Calculations on thortveitite-type In$_2$Si$_2$O$_7$ (under biaxial strain of -4.5% in the (010) plane) with HSE06 yield a V/N of 11.5 Å³ per atom. Experimentally, unstrained In2Si2O7 (C2/m) has a volume of 11.89 Å³/atom (300 K, diffraction).

With GGA-PBEsol, we obtain for tetragonal Pd$_2$Ge (P4/nmm) (under biaxial strain of -2.4% in the (001) plane) a V/N of 14.7 Å³ per atom.

Calculations on tetragonal ScPdLiAl (I-4m2) with BLYP yield a V/N of 16.8 Å³ per atom.

Calculations on tetragonal Hf$_2$N (I4$_1$/amd) with GGA-PBEsol yield a V/N of 15.2 Å³ per atom.

With MACE-MPA-0 (machine-learned potential), we obtain for Ta2Co8NiGa (P3m1) a V/N of 12.3 Å³ per atom.

With r²SCAN, we obtain for Hf3TiO8 (R-3m) (at 4 GPa) a V/N of 10.1 Å³ per atom.

With GGA-PBEsol, we obtain for monoclinic Cu$_3$AgCd$_2$Si$_2$Te$_8$ (C2) a V/N of 28.2 Å³ per atom.

Calculations on rhombohedral WMoS$_2$Te$_2$ (R3m) with rev-vdW-DF2 yield a V/N of 21.5 Å³ per atom.

Calculations on rhombohedral Mg$_2$ScWO$_6$ (R3) (ordered R3 structure with 75% unlike-atom pairs) with GGA-PBEsol yield a V/N of 10.8 Å³ per atom.

With MACE-MPA-0 (machine-learned potential), we obtain for PdAu2InBi (P3m1) a V/N of 25.3 Å³ per atom.

With HISS, we obtain for orthorhombic Nb$_3$W$_6$Ta$_2$Mo (Immm) (at p = 4.5 GPa) a V/N of 16.1 Å³ per atom.

With revTPSS, we obtain for BeAs2 (C2/c) (at 8 GPa) a V/N of 17.3 Å³ per atom.

Calculations on monoclinic Mg$_2$MnIBr$_5$ (Cm) (treated as non-magnetic) with r2SCAN+rVV10 yield a V/N of 26.4 Å³ per atom.

With r²SCAN, we obtain for tetragonal KCo$_2$Se$_2$ (I4/mmm) (remark: doubtful: it relaxed to a cell whose proportions differ from the given one's by over 8%) a V/N of 20.8 Å³ per atom.

Calculations on C18H10Te4 (P-1) (at 4.5 GPa) with rVV10 yield a V/N of 10.9 Å³ per atom.

With r2SCAN-L, we obtain for cubic TiS2 (Fd-3m) (-1% biaxial strain in the (110) plane) a V/N of 19.2 Å³ per atom. In experiments on unstrained TiS2 (C2/m), the volume is 39.12 Å³/atom (diffraction).